Formula	Symmetry	System	lab value	Method	Remark	Result
cadmium gallium tantalum phosphide (Cd₂GaTaP₄)	Pmm2, orthorhombic	Ge_Ga center, 1 in 4	-	GGA-PBEsol	-	lattice constant a 3.927 Å; lattice constant b 8.009 Å; lattice constant c 5.828 Å; mean distance from the doped site to its 4 nearest neighbours 2.370 Å; change in volume per atom -0.143 %
B1 TiC	-	P_C center, 1 in 16	-	GGA-PBEsol	-	lattice constant a 4.343 Å; mean distance from the doped site to its 6 nearest neighbours 2.293 Å; change in volume per atom 3.087 %
platinum sulfide (PtS₂)	-	ultrathin sheet	-	GGA-PBEsol	-	lattice constant a 3.532 Å; height between the outermost atoms 2.434 Å
tin germanide (Sn₅Ge₁₁)	Pmm2, orthorhombic	-	-	r²SCAN	-	lattice constant a 4.210 Å; lattice constant b 16.86 Å; lattice constant c 5.971 Å
In₂Ga₄P₅As	P1, triclinic	-	-	GGA-PBEsol	-	lattice constant a 3.952 Å; lattice constant b 6.534 Å; lattice constant c 10.49 Å
platinum telluride (PtTe)	R3̄m, rhombohedral	-	a = 3.958, c = 19.819 Å (295 K, powder X-ray diffraction)	r2SCAN+D3(BJ)	-	lattice constant a 3.962 Å; lattice constant c 20.11 Å
Hf₂Zr₂CN₃	R3̄m, rhombohedral	O_N center (next to 3 Hf and 3 Zr), 1 in 12	-	GGA-PBE	-	lattice constant a 3.252 Å; lattice constant c 31.89 Å; mean distance from the doped site to its 6 nearest neighbours 2.378 Å; change in volume per atom 0.121 %
gallium aluminum nitride (Ga₅AlN₆)	P3m1, trigonal	C_N center (site 2 of 6), 1 in 24	-	GGA-PBEsol	-	lattice constant a 3.169 Å; lattice constant c 15.53 Å; mean distance from the doped site to its 4 nearest neighbours 1.955 Å; change in volume per atom 0.436 %
NbMoN2	P-6m2	Ti substituting for Mo, 1 in 9	-	r²SCAN	-	lattice constant a 2.935 Å; lattice constant c 5.521 Å; mean distance from the doped site to its 6 nearest neighbours 2.164 Å; change in volume per atom -0.456 %
AgNiIn intermetallic	I4mm, tetragonal	-	-	GGA-PBEsol	-	lattice constant a 3.156 Å; lattice constant c 9.458 Å; density 9.919 g/cm³; mean distance to the nearest neighbour 2.653 Å; shortest distance between two atoms 2.628 Å
Cd₄SSeTe₂	R3m, rhombohedral	Al_Cd center (next to 3 Se and 1 Te), 1 in 16	-	r²SCAN	-	lattice constant a 4.440 Å; lattice constant c 43.40 Å; mean distance from the doped site to its 4 nearest neighbours 2.526 Å; change in volume per atom -0.524 %
Sn2Si3Ge5	Cm	Bi substituting for Si (site 3 of 3), 1 in 9	-	GGA-PBEsol	-	lattice constant a 7.188 Å; lattice constant b 4.142 Å; lattice constant c 16.89 Å; mean distance from the doped site to its 4 nearest neighbours 2.757 Å; change in volume per atom 2.932 %
cadmium tin oxide (Cd₂SnO₄)	Pbam, orthorhombic	Zn_Cd center, 1 in 8	-	r²SCAN	-	lattice constant a 5.542 Å; lattice constant b 9.947 Å; lattice constant c 3.194 Å; mean distance from the doped site to its 6 nearest neighbours 2.239 Å; change in volume per atom -1.787 %
BC17	-	sheet	-	GGA-PBE	-	lattice constant a 7.473 Å; height between the outermost atoms 0.000 Å
TiMo₆ intermetallic	P1̄, triclinic	-	-	r²SCAN	-	lattice constant a 2.751 Å; lattice constant b 4.439 Å; lattice constant c 9.285 Å
lead cadmium telluride (PbCdTe₂)	R3̄m, rhombohedral	Fe_Pb center, 1 in 7	-	LDA	-	lattice constant a 4.309 Å; lattice constant c 20.99 Å; mean distance from the doped site to its 6 nearest neighbours 2.794 Å; change in volume per atom -3.359 %
bismuth indium sulfide (BiInS₃)	-	ultrathin sheet	-	GGA-PBEsol	-	lattice constant a 3.888 Å; height between the outermost atoms 6.267 Å
body-centered tetragonal C	-	P_C center, 1 in 32	-	LDA	-	lattice constant a 4.385 Å; lattice constant c 2.513 Å; mean distance from the doped site to its 4 nearest neighbours 1.709 Å; change in volume per atom 4.175 %
PtSSe	-	ultrathin sheet	-	GGA-PBE	-	lattice constant a 3.657 Å; mean distance to the nearest neighbour 2.454 Å; height between the outermost atoms 2.542 Å; mean distance from Se to its 3 nearest neighbours 2.499 Å
Ni₄GeSi₃	Pm, monoclinic	Mn_Ni center (site 3 of 4), 1 in 16	-	GGA-PBEsol	-	lattice constant a 5.216 Å; lattice constant b 3.288 Å; lattice constant c 5.671 Å; mean distance from the doped site to its 10 nearest neighbours 2.481 Å; change in volume per atom 0.257 %
Ge2SbAuTe5	P3m1	Pb substituting for Sb, 1 in 4	-	rev-vdW-DF2	-	lattice constant a 4.232 Å; lattice constant c 16.11 Å; mean distance from the doped site to its 6 nearest neighbours 3.188 Å; change in volume per atom 0.590 %
Nb2W2S5Se3	P3m1	V substituting for W (next to 3 S and 3 Se), 12.5% V	-	PBE+D3(BJ)	-	lattice constant a 3.271 Å; lattice constant c 24.52 Å; mean distance from the doped site to its 6 nearest neighbours 2.431 Å; change in volume per atom -0.084 %
TaMo intermetallic	Pm3̄m, cubic	-	-	GGA-PBEsol	-	lattice constant a 3.197 Å
yttrium scandium nitride (YSc₂N₃)	P4/mmm, tetragonal	-	-	LDA	-	lattice constant a 3.246 Å; lattice constant c 13.70 Å
cubic BaZrO₃	Pm3̄m, cubic	In_Zr center, 1 in 8	-	GGA-PBEsol	-	lattice constant a 4.187 Å; mean distance from the doped site to its 6 nearest neighbours 2.149 Å; change in volume per atom 0.357 %
Mg2TaMoO6	R3	-	-	GGA-PBEsol	not the ground state	lattice constant a 5.202 Å; lattice constant c 14.03 Å
tungsten molybdenum silicide (WMoSi₄)	-	(100)-oriented film, about 8 Å thick ({001} on the underlying tetragonal axes)	-	GGA-PBE	-	lattice constant a 3.226 Å; lattice constant b 6.451 Å; mean distance to the nearest neighbour 2.546 Å; height between the outermost atoms 6.343 Å
VOF	R3̄m, rhombohedral	Pb_V center, 1 in 8	-	GGA-PBEsol	-	lattice constant a 3.356 Å; lattice constant c 20.61 Å; mean distance from the doped site to its 8 nearest neighbours 2.475 Å; change in volume per atom 17.24 %
hafnium zirconium nitride (HfZrN)	Pmn2₁, orthorhombic	-	-	r²SCAN	-	lattice constant a 3.270 Å; lattice constant b 5.458 Å; lattice constant c 5.288 Å
Ge5Si3C4	Pm	-	-	GGA-PBE	-	lattice constant a 6.093 Å; lattice constant b 3.472 Å; lattice constant c 8.549 Å; β of the conventional cell 90.48 °
Sn₂GeSi₅	R3m, rhombohedral	Bi_Si center (next to 4 Si), 1 in 20	-	r²SCAN	-	lattice constant a 4.115 Å; lattice constant c 40.04 Å; mean distance from the doped site to its 4 nearest neighbours 2.715 Å; change in volume per atom 2.541 %
NaSn₂ intermetallic	C2/m, monoclinic	Ge_Sn center (site 2 of 5), 1 in 16	-	GGA-PBEsol	-	lattice constant a 13.30 Å; lattice constant b 6.821 Å; lattice constant c 15.40 Å; mean distance from the doped site to its 4 nearest neighbours 2.762 Å; change in volume per atom -1.713 %